Compound  Space group  System  expt.  Theory  Remark  Result
titanium germanide Ti2Ge  P63/mmc, no. 194  -  -  r²SCAN  -  bulk modulus 137 GPa
W2AlB2  Cmmm  -  -  r²SCAN  -  bulk modulus 274 GPa
BiGeTe3  P-31m, no. 162  -  -  vdW-DF-cx  -  area-normalized exfoliation energy 21.0 meV/Å²; isolated-layer ionization energy IE (work function if metallic) 5.317 eV; net magnetic moment per unit area of a freestanding monolayer 0 μB per nm²; calculated ΔE (lowest direct gap − fundamental gap, free-standing 1L) 0.24 eV; calculated E_g(monolayer) − E_g(bulk) 1.05 eV
HfRhCu2  P4/mmm  -  -  r²SCAN  -  modulus of rigidity (G) 44 GPa; Young's modulus 121 GPa
Mg2O4Si  Cmc21, no. 36  -  Mg2O4Si (forsterite, Pnma): bulk modulus 128.2 GPa (298 K, adiabatic, Voigt-Reuss-Hill average)  r²SCAN  -  bulk modulus 190 GPa
intermetallic LaPt3Ga2  P6/mmm, no. 191  neutral gallium vacancy (VGa)  -  r²SCAN  -  change in total cell magnetization due to one vacancy 0.00 Bohr magnetons
spiroffite (Mn2O8Te3)  -  -  -  r2SCAN+U  -  O vacancy formation energy E_vac at the surface 3.13 eV
magnesium cadmium beryllium telluride Mg4Cd11BeTe16  I-42m, no. 121  -  -  HSEsol  -  calculated band gap E_g 2.0 eV
Ba2Sc2O5  Ima2  -  -  G0W0@r2SCAN, before the exciton  -  calculated G0W0 band gap without excitonic effects 4.64 eV
yttrium scandium molybdenum fluoride Y7ScMo8F48  R-3, no. 148  -  -  r2SCAN+U  -  modulus of rigidity (G) 15 GPa; Young's modulus 26 GPa
lanthanum nickel silicide LaNi2Si  Cmcm, no. 63  (061) slab, spin-unpolarized  -  r²SCAN  -  work function φ 3.5 eV
intermetallic La6FeSn2  Fm-3m, no. 225  -  -  r²SCAN  -  modulus of rigidity (G) 22 GPa; Young's modulus 55 GPa
sodium niobium oxide NaNbO3  Pnma, no. 62  -  NaNbO3 (perovskite, Pbcm): band gap 3.3 eV  HSE06  -  calculated band gap E_g 3.6 eV
calcium copper lead phosphide Ca3Cu2Pb2P4  R-3m, no. 166  -  -  vdW-DF3-opt2  -  average surface energy of the equilibrium crystal shape 0.39 J/m2; percentage of total facet area from the dominant form in the equilibrium morphology 71 %; Wulff shape flatness 4.72; elongation ratio of the Wulff shape 1; sphericity (Wulff construction) 0.61; ΔE_f (5 nm particle) -0.644 eV per atom
moganite-type AlPO4  P2/c  -  -  r²SCAN  -  magnetic moment per atom 0.0 μB per atom
BiPtTe  P213  -  BiPtTe (maslovite, Pa-3): density 11.81 g/cm³  r²SCAN  -  mass per unit volume 11.62 g/cm³; ΔE vs. competing phases -7 meV atom⁻¹; cohesive energy per atom 3.78 eV per atom; total DOS at the Fermi energy 0.47 per eV per atom
F6SiZn  R-3, no. 148  -  -  r²SCAN  -  magnetic moment per atom 0.0 μB per atom
intermetallic Nb2PdAl3  P63/mmc, no. 194  -  -  r²SCAN  -  heat of formation -0.6 eV per atom
AgZn3InS5  P21  (10-2) surface  -  r²SCAN  -  ionisation energy 6.1 eV
CaCr2FeMg28O32  Fmmm, no. 69  -  -  HSE06  -  calculated band gap E_g 2.6 eV
intermetallic AcNiAl  P213, no. 198  -  -  r²SCAN  +1.16 eV on another face  atomic hydrogen adsorption energy minus CO adsorption energy from the r²SCAN meta-GGA 1.36 eV
gadolinium molybdenum oxide Gd2Mo2O7  Fd-3m, no. 227  -  ordered moment 5.7 μB (pyrochlore, for Gd, saturation value, neutron diffraction), saturation moment per atom 1.436 μB (cubic pyrochlore, powder, 2.5 K, magnetisation)  r²SCAN  the magnetic order is undecided  maximum magnetic moment on an individual atom 6.85 Bohr magnetons; magnetization 1.51 T; magnitude of the spin polarization at the Fermi level 100 %; ferromagnetic stabilization energy relative to the lowest competing magnetic order 0.0 meV per magnetic atom
zirconium aluminum carbide Zr2Al3C4  P63/mmc, no. 194  -  -  r²SCAN  -  average surface energy of the equilibrium crystal shape 2.07 J/m2; Wulff shape flatness 1.16; elongation ratio of the Wulff shape 1; ΔE_f (5 nm particle) -0.398 eV per atom
Cd2HgS2Se  Cmc21, no. 36  -  -  DD-RSH-CAM with spin-orbit coupling  -  offset of the lowest direct gap above the band gap calculated with DD-RSH-CAM 0.00 eV
As7BiS48Sb24  Cm, no. 8  -  -  r²SCAN  -  magnetic moment per atom 0.0 μB per atom
B3 BeTe  -  -  smallest direct gap 4.2 eV, band gap 2.8 eV (indirect)  HSE06  -  calculated min. direct gap 4.49 eV; calculated band gap including spin-orbit coupling 2.40 eV
gallium selenide Ga2Se5  C2/m, no. 12  carbon interstitial defect (C_i)  -  r2SCAN+rVV10, against HSE06's band edges  -  donor level below the CBM 1.06 eV
zinc cobalt tantalum nitride Zn7CoTa16N32  P1, no. 1  -  -  r²SCAN  -  heat of formation -1.0 eV per atom
silver indium fluoride Ag3InF7  C2/c, no. 15  -  -  r2SCAN+rVV10  -  volume per atom 15 Å3/atom
CdGe2I6  P-31m, no. 162  -  -  G0W0 with spin-orbit coupling  -  calculated band gap E_g 2.9 eV
indium aluminum phosphide In2AlP3  I-4m2, no. 119  nickel substituting for aluminum (NiAl)  -  r2SCAN, against HSE06's band edges  -  E_A − E_V 0.67 eV; distance of the deepest charge transition level from the closer band edge 0.67 eV
SmCuO2  R-3m  -  -  the study of doping limits (r2SCAN, against HSE06's band edges)  -  p-type Fermi-level pinning energy above the valence-band maximum 0.24 eV